Simulation summary

At the r2SCAN level, C40 MoSi2 (ε_[0001] = -1.5%, uniaxial) shows a volume of 13.2 Å³/atom. In the lab, unstrained MoSi2 (I4/mmm) shows a volume of 13.42 Å³/atom (diffraction).

According to evGW0@PBEsol, B2Ge2H12N2 (P21/c) (4 GPa) has a theoretical band gap of 5.47 eV.

At the PBEsol level, Ga2PAs (P4/mmm) shows a density of states within about 0.2 eV of the Fermi level of 0.475 states/eV per atom and a mean Fermi velocity of 7.726 10⁵ m/s.

At the PBEsol level, CFe2LaZn2 (P4/mmm) (at the lattice parameters of LaRu2Zn2C) shows a bulk modulus of 81 GPa.

At the r²SCAN+SOC level, Al3CoHfNi2Zr2 (Amm2) (biaxially strained by +2% in the (001) plane, cell otherwise fixed) shows a density of states within about 0.2 eV of the Fermi level of 0.649 states/eV per atom, an energy relative to the unstrained cell of 12.76 meV/atom and a mean in-plane stress, positive in tension of 6.234 GPa.

At the HSE06 level, H4PdO2I2 (Pmna) (at 2.5 GPa) shows an onset of strong absorption (10 per μm) of 1.955 eV, a reflectance at 589 nm of 30.24 %, a refractive index at 589 nm of 3.130, an extinction coefficient at 589 nm of 0.944, a refractive index at 193 nm of 2.208 and an extinction coefficient at 193 nm of 0.290.

According to r2SCAN, BCo3Sn (Pm-3m) (applied [001]–[110] shear of +0.75%) has a density of states within about 0.2 eV of the Fermi level of 0.681 states/eV per atom, an energy relative to the unstrained cell of 0.139 meV/atom and a shear stress of 0.523 GPa.

According to HSE06, B8 MgTe (ε_[1-100] = -1%, uniaxial) has a volume of 25.9 Å³/atom. Experiment gives unstrained MgTe (P63mc) a volume of 32.42 Å³/atom (diffraction).

At the MACE-MPA-0 (machine-learned potential) level, HgPb2S3 (I4/mmm) shows a shear modulus (Hill average) of 15.47 GPa, a Young's modulus (Hill average) of 37.82 GPa, an elastic constant C11 of 48.22 GPa, an elastic constant C12 of 18.88 GPa, an elastic constant C13 of 3.99 GPa and an elastic constant C33 of 54.63 GPa.

At the PBEsol level, AuH6Rb2Tl (Fm-3m) shows a theoretical band gap of 0.00 eV.

At the PBEsol+DMFT level, CoFePt5 (R3m) shows a largest lasting moment of a d shell in the paramagnet of 2.748 μB and a largest instantaneous moment of a d shell of 2.931 μB.

According to PBEsol, BrNdS (P4/nmm) has a density of 6.006 g/cm³, a mean distance to the nearest neighbour of 2.823 Å, a lattice constant a of 4.329 Å, a lattice constant c of 7.560 Å and a mean distance from the Br site to its 12 nearest neighbours of 3.189 Å. When BrNdS (monoclinic, P21/c) is measured, the density is 5.1 g/cm³ (X-ray density).

At the r²SCAN+D3(BJ) level, C4H5N3O2 (P1) (at 6 GPa) (remark: doubtful: two programs disagree under rVV10) shows a lattice constant c of 6.041 Å. As measured, C4H5N3O2 (P1) has a = 3.898, b = 5.723, c = 6.267 Å (single crystal, 104.8 K, single-crystal X-ray diffraction, on the paper's own axes).

At the rVV10 level, CH7N7O4 (Pc) (remark: doubtful) shows a hole mass (harmonic mean over directions) of 4.513 m_e.

According to PBEsol, BaBi2S4 (Cmcm) has a theoretical smallest direct gap of 0.860 eV.

According to PBEsol+SOC, F2Pt (P42/mnm) (at the lattice parameters of NiF2) (remark: doubtful: a missing or small moment may come from starting with too little spin, or none) has a theoretical band gap of 0.00 eV.

At the HSE06 level, AgIn5La (P4/mmm) shows a bulk modulus of 53 GPa.

At the r2SCAN level, AgAl (Pm-3m) shows a density of states within about 0.2 eV of the Fermi level of 0.410 states/eV per atom and a mean Fermi velocity of 8.039 10⁵ m/s.

According to AM05, Co3GeSi (Cmcm) (under biaxial strain of -0.8% in the (001) plane) has a density of states within about 0.2 eV of the Fermi level of 0.612 states/eV per atom, a spin polarisation near the Fermi level of -13.74 % and a largest spin moment on one atom of 0.592 μB.

At the SevenNet-0 (machine-learned potential) level, Ta3W4 (R3m) shows a shear modulus (Hill average) of 48.66 GPa, a Young's modulus (Hill average) of 137.9 GPa, an elastic constant C11 of 348.8 GPa, an elastic constant C12 of 252.1 GPa, an elastic constant C13 of 236.5 GPa and an elastic constant C33 of 356.5 GPa.

At the HSE06 level, Ag3Au3CoIn5 (P3m1) shows a magnetic moment of 0.22 μB/atom.

At the HISS level, D019 AlTi3 shows a theoretical band gap of 0.00 eV. Experiment gives it a band gap of 0 eV (metallic, no gap).

According to PBEsol, rock-salt CTa (Fm-3m) (under biaxial strain of -0.8% in the (001) plane) has a volume of 10.8 Å³/atom. Experimentally, unstrained CTa (Fm-3m) has a volume of 11.04 Å³/atom (diffraction).

At the HISS level, Mn4As3 (C2/m) (remark: not the ground state) shows a magnetic moment of 2.11 μB/atom.